Ga3Al2N5 [I-4m2] by PBE0 -> calculated band gap 4.28 eV [experiment: Al0.4Ga0.6N (alloy, wurtzite, P63mc): band gap 4.22 eV (film, 295 K, optical transmission)]
CuAu-ordered AlGaAs2 [P-4m2] by DFT (PBE) -> calculated band gap 0.85 eV
Nb2TiVO8 [Cm], -0.8% (001) biaxial strain by hybrid DFT (HSE06) -> calculated band gap 0.00 eV
zinc-blende SiGe [F-43m], P = 4 GPa by PW91 -> calculated band gap 0.64 eV [experiment: Si0.5Ge0.5 (alloy, amorphous): optical gap 1.45 eV (film, hydrogenated a-Si,Ge:H, about 50 at.% Ge, glow discharge, Tauc plot)]
Sr2TiSnO6 [Pmm2] by GW (G0W0@PBE) -> calculated band gap 3.87 eV
CaHfCd4Sb4 [P2/m] by DFT (PBE) -> calculated band gap 0.00 eV
Na4BaS2Br2 [P4/mmm] by DFT (PBEsol) -> calculated band gap 2.06 eV
Y2NClI2 [P-4m2], on the lattice of La2NClI2 by DFT (PBEsol) -> calculated band gap 0.63 eV
GeSiO4 [P-3m1] by HSE06@PBE -> calculated band gap 5.62 eV
cubic CaTiO3 by rSCAN -> calculated band gap 2.45 eV [experiment: CaTiO3 (orthorhombic, Pnma): band gap 3.6 eV]
wurtzite GaN [P63mc] by GW (G0W0@PBE) -> calculated band gap 2.80 eV [experiment: band gap 3.39 eV (2H, direct)]
Zr4CN3 [R-3m], -2.4% (0001) biaxial strain by PW91 -> calculated band gap 0.00 eV
Hf3AlN [Cmcm], +2.25% biaxial strain in the (001) plane, other dimensions held by DFT (PBE) -> calculated band gap 0.00 eV
KSnS2 [R-3m], ε_[0001] = +3%, uniaxial by DFT (r2SCAN) -> calculated band gap 0.00 eV
Ga4Al3As7 [Cm], +2.4% (100) biaxial strain by HSE06@PBE -> calculated band gap 1.46 eV
B2NP [R3m], +2% (0001) biaxial strain by DFT (r2SCAN) -> calculated band gap 0.83 eV
PbSiO4 [F-43m] by hybrid DFT (HSE06) -> calculated band gap 2.45 eV
Na4SnO3 [Cc], -2.4% biaxial strain in the (100) plane by PBE0@PBE -> calculated band gap 3.42 eV
Li4I3Cl [Pm-3m] by DFT (PBE) -> calculated band gap 4.32 eV
Rb5AuSe3 [P-62m] by r2SCAN0 -> calculated band gap 2.22 eV
Ga3Al2NP4 [R3m] by DFT (LDA) -> calculated band gap 0.00 eV
Mn2SbBr [R3m] by DFT (LDA) -> calculated band gap 0.00 eV
SrMg2As2 [P-3m1] by DFT (PBE) -> calculated band gap 1.34 eV
Mg3ZnO4 [Pm-3m] by GW (G0W0@PBE) -> calculated band gap 4.46 eV